DFT results

We ran PET-OMAD-S (machine-learned potential) on InGaB$_{2}$N$_{4}$ [No. 121] (pressurized to 1.5 GPa) and found that its lattice thermal conductivity at 300 K, averaged over x, y and z is 36.28 W/(m K), its κ$_{lat}$ ⊥ c at 300 K is 37.10 W/(m K), its c-axis component of the lattice thermal conductivity tensor at 300 K is 34.65 W/(m K) and its κ$_{l}$,avg (300 K, no isotope scattering) is 37.01 W/(m K).

We ran PET-OMat-S (machine-learned potential) on Li$_{4}$NCl [No. 166] ((0001) biaxial strain, ε = -1%) and found that its lattice thermal conductivity at 300 K, averaged over x, y and z is 2.784 W/(m K), its κ$_{lat}$ ⊥ c at 300 K is 3.164 W/(m K), its c-axis component of the lattice thermal conductivity tensor at 300 K is 2.025 W/(m K) and its κ$_{l}$,avg (300 K, no isotope scattering) is 2.812 W/(m K).

We ran r2SCAN+D3(BJ) on hexagonal gallium monosulfide (uniaxial strain ε = +0.75% along [0001]) and found that its lattice thermal conductivity at 300 K, averaged over x, y and z is 27.08 W/(m K), its κ$_{lat}$ ⊥ c at 300 K is 39.85 W/(m K), its c-axis component of the lattice thermal conductivity tensor at 300 K is 1.550 W/(m K) and its κ$_{l}$,avg (300 K, no isotope scattering) is 29.27 W/(m K). When unstrained GaS (P63/mmc) is measured, the thermal conductivity is 10 W/(m K) (single crystal, in the basal plane, 295 K, steady-state heat flow).

We ran r2SCAN on MgZn$_{2}$S$_{2}$Se [No. 119] and found that its lattice thermal conductivity at 300 K, averaged over x, y and z is 12.29 W/(m K), its κ$_{lat}$ ⊥ c at 300 K is 13.79 W/(m K) and its κ$_{l}$,avg (300 K, no isotope scattering) is 12.73 W/(m K).

When Al3NPAs [Imm2] (at 5 GPa) is calculated with PET-MAD-S 1.6 (machine-learned potential), the lattice thermal conductivity at 300 K, averaged over x, y and z is 34.20 W/(m K) and the κ$_{l}$,avg (300 K, no isotope scattering) is 34.20 W/(m K).

When wurtzite MgSe [P63mc] is calculated with r2SCAN, the lattice thermal conductivity at 300 K, averaged over x, y and z is 25.41 W/(m K), the κ$_{lat}$ ⊥ c at 300 K is 24.13 W/(m K), the c-axis component of the lattice thermal conductivity tensor at 300 K is 27.97 W/(m K) and the κ$_{l}$,avg (300 K, no isotope scattering) is 28.14 W/(m K).

We ran PET-OMAD-S+D3(BJ) (machine-learned potential) on stannic sulfide (SnS$_{2}$) [No. 33] (remark: doubtful: it relaxed to a cell whose proportions differ from the given one's by over 8%) and found that its lattice thermal conductivity at 300 K, averaged over x, y and z is 0.851 W/(m K) and its κ$_{l}$,avg (300 K, no isotope scattering) is 0.857 W/(m K). When SnS2 (P-3m1) is measured, the thermal conductivity is 3.45 W/(m K) (nanostructure, 16 nm, in the basal plane, 295 K, microfabricated thermoelectric measurement platform).

We ran PET-OMAD-S (machine-learned potential) on ordered Mg$_{0.8}$Zn$_{0.2}$O [No. 71] (pressurized to 4 GPa) and found that its lattice thermal conductivity at 300 K, averaged over x, y and z is 19.07 W/(m K) and its κ$_{l}$,avg (300 K, no isotope scattering) is 20.00 W/(m K).

We ran PBEsol on ordered GaSb$_{0.125}$P$_{0.875}$ [No. 216] (remark: doubtful) and found that its lattice thermal conductivity at 300 K, averaged over x, y and z is 31.83 W/(m K) and its κ$_{l}$,avg (300 K, no isotope scattering) is 33.22 W/(m K).

We ran PET-OMAD-S (machine-learned potential) on SrNbNO2 [I4cm] and found that its lattice thermal conductivity at 300 K, averaged over x, y and z is 4.942 W/(m K), its κ$_{lat}$ ⊥ c at 300 K is 5.221 W/(m K), its c-axis component of the lattice thermal conductivity tensor at 300 K is 4.385 W/(m K) and its κ$_{l}$,avg (300 K, no isotope scattering) is 4.948 W/(m K).

We ran PBEsol on zinc-blende beryllium telluride and found that its lattice thermal conductivity at 300 K, averaged over x, y and z is 85.43 W/(m K) and its κ$_{l}$,avg (300 K, no isotope scattering) is 176.4 W/(m K).

When MgS$_{2}$ [No. 205] ((001) biaxial strain, ε = +1%) is calculated with PET-OMAD-S (machine-learned potential), the lattice thermal conductivity at 300 K, averaged over x, y and z is 8.966 W/(m K) and the κ$_{l}$,avg (300 K, no isotope scattering) is 9.135 W/(m K).